1. B1 MgO: an optimally tuned hybrid calculated band gap 8.2 eV; vs observed: band gap = 7.8 eV (rock-salt, approximate)
2. palladium ruthenium fluoride PdRuF6 (R-3, #148): hybrid DFT (HSE06) calculated band gap 2.3 eV
3. lithium vanadium oxide Li3VO4 (P-43m, #215): GW (G0W0 from r2SCAN) calculated band gap 6.8 eV; vs observed: Li3VO4 (Pmn21): optical gap = 3.87 eV (single crystal, UV-visible transmission edge)
4. corundum-type Ga2O3: an optimally tuned hybrid with spin-orbit coupling calculated band gap 5.3 eV; vs observed: band gap = 5.1 eV (α, corundum)
5. radium sulfide RaS (Cmcm, #63): HSE06+D3 calculated band gap 3.1 eV
6. CsDyZnSe3 (Cmcm): hybrid DFT (HSE06) (remark: 4f levels left out) calculated band gap 3.0 eV
7. F2O12Sr3Ta4 (R-3m, #166): DD-RSH-CAM with spin-orbit coupling calculated band gap 6.3 eV
8. Al2Ca2Cd15O32Si6 (P-1, #2): DFT (r2SCAN) calculated band gap 2.1 eV
9. Li3Ni6Cu3Si4 (F-43m): DFT (r2SCAN) calculated band gap 0.0 eV
10. dysprosium beryllium aluminum arsenide Dy4Be3Al3As9 (P-3m1, #164): DD-RSH-CAM (remark: 4f levels left out) calculated band gap 0.7 eV
11. YAl3Se6 (P-31c): hybrid DFT (HSE06) calculated band gap 3.7 eV
12. thorium copper arsenide ThCu2As2 (P-3m1, #164): DFT (r2SCAN) calculated band gap 0.2 eV